formula, symmetry, case, method, remark, result, experiment
Ge2SiC, "P3m1, trigonal", external pressure of 12 GPa, LDA, doubtful, density of states within about 0.2 eV of the Fermi level 0.259 states/eV per atom, -
SnCd3Se2Te2, "C2/m, monoclinic", at the lattice parameters of SnGe3Se2Te2, PBEsol, -, density of states within about 0.2 eV of the Fermi level 0.140 states/eV per atom, -
Hf3Sn, "Fm-3m, cubic", -, PBEsol, -, density of states within about 0.2 eV of the Fermi level 1.563 states/eV per atom; mean Fermi velocity 2.140 10⁵ m/s, -
ThB6, Pm-3m, -, r²SCAN, -, density of states within about 0.2 eV of the Fermi level 0.217 states/eV per atom, -
W2ZrS6, "P3m1, trigonal", -, PBE+D3(BJ), doubtful, density of states within about 0.2 eV of the Fermi level 0.141 states/eV per atom, -
MnO, "P4_2/mmc, tetragonal", -, PBE, not the ground state, density of states within about 0.2 eV of the Fermi level 0.529 states/eV per atom; mean Fermi velocity 2.959 10⁵ m/s; spin polarisation near the Fermi level 16.74 %; largest spin moment on one atom 2.985 μB, MnO (Fm-3m): ordered moment 4.58 μB (for Mn)
Mn2AlB2 MAB phase, Cmmm, "+1% uniaxial strain along [100], other dimensions held", PBE, -, "density of states within about 0.2 eV of the Fermi level 0.512 states/eV per atom; spin polarisation near the Fermi level 30.40 %; largest spin moment on one atom 0.419 μB; energy relative to the unstrained cell 1.187 meV/atom; uniaxial stress, positive in tension 4.418 GPa", "unstrained Mn2AlB2 (Cmmm): ordered moment 0.71 μB (for Mn, 1.6 K, neutron powder diffraction)"
TaWCo6, "P4/mmm, tetragonal", "-3.6% [110] uniaxial strain, lateral dimensions fixed", PBEsol, -, density of states within about 0.2 eV of the Fermi level 0.938 states/eV per atom; largest spin moment on one atom 0.000 μB, -
TiHfSiN, R3m, -, PBEsol, -, density of states within about 0.2 eV of the Fermi level 0.549 states/eV per atom; mean Fermi velocity 4.706 10⁵ m/s, -
Nb2VRe, "P2/m, monoclinic", uniaxial strain ε = +1% along [010], LDA (VWN), -, density of states within about 0.2 eV of the Fermi level 0.746 states/eV per atom; mean Fermi velocity 5.084 10⁵ m/s, -
NiAl3, "R-3m, rhombohedral", -, LDA, -, density of states within about 0.2 eV of the Fermi level 0.296 states/eV per atom; mean Fermi velocity 6.907 10⁵ m/s, -
CrN, "P6_3/mmc, hexagonal", -, rSCAN, -, density of states within about 0.2 eV of the Fermi level 0.686 states/eV per atom; mean Fermi velocity 3.750 10⁵ m/s, -